Simulation summary

## rhombohedral BaNdO(BO3) [No. 155]
r²SCAN results
remark: 4f moments left out
magnetic moment per atom: 0.00 Bohr magnetons per atom

## hexagonal TiRuP [No. 189]
GGA-PBEsol results
square-wire resistivity ρ (w = 8 nm, T = 300 K): 110.9 μΩ·cm

## monoclinic TbO(OH) [No. 11]
r2SCAN+rVV10 results
formation enthalpy: -2.93 eV atom⁻¹

## trigonal V2Os [No. 164]
r²SCAN results
magnetic moment per atom: 0.02 Bohr magnetons per atom

## monoclinic Y3CI4 [No. 11]
r2SCAN+rVV10 results
plasma frequency along the direction where it is highest: 2.76 eV
ωp,max/ωp,mid: 5.3

## α-ZrSi [Pnma]
r²SCAN results
cell volume per atom: 17.7 Å^3/atom
lab value: volume 17.41 Å³/atom (diffraction)

## Ba3Ho4O9 [R-3c]
HSE06 results
remark: 4f levels left out
computed Eg: 5.26 eV

## Ca5Ti2As6 [Pbam]
r²SCAN results
mass per unit volume: 3.82 g/cc
formation energy ΔEcp relative to the most competing phases: 26 meV per atom
crystal binding energy relative to isolated atoms: 4.10 eV atom⁻¹

## ThIn [Pbcm]
r2SCAN, from the Fermi surface results
⟨ωp⟩: 2.48 eV

## K2Hg6S7 [P-421m]
r²SCAN results
formation enthalpy: -0.51 eV atom⁻¹

## monoclinic Bi(TeO3)F [No. 14]
G0W0 with spin-orbit coupling results
computed Eg: 4.63 eV

## rhombohedral BaGe3Te4 [No. 166]
an independent-particle absorption spectrum (r2SCAN+rVV10, shifted to HSE06's gap) results
Δn(589 nm): 0.618
optical constant n at 589 nm: 6.72
computed energy of the absorption threshold above the fundamental gap: 0.02 eV

## monoclinic Rb2Ti2O5 [No. 12]
r2SCAN, of the electrons alone, at long wavelengths results
RI: 1.840
Δn: 0.100

## rhombohedral Li3BiBr6 [No. 146]
r²SCAN results
electronic dielectric constant: 3.96
lowest optical phonon frequency ω_opt(Γ): 52 cm-1
ω_max(Γ) with LO–TO splitting: 286 cm-1
average frequency ω_avg of the polar lattice vibrations: 93 cm-1

## orthorhombic LiGaS2
at 0 K, r2SCAN results
max. clamped EO coefficient rij: 1.38 pm/V
max. n³r^S: 13.7 pm/V
n³r^S/ε in the optimum orientation (ε ∥ applied field): 1.81 pm/V

## Ta2O5 [I4/mmm]
r2SCAN, of the electrons alone, at long wavelengths results
RI: 2.063
Δn: 0.050
lab value: Ta2O5 (phase not stated): refractive index 2.28 (at 400 nm)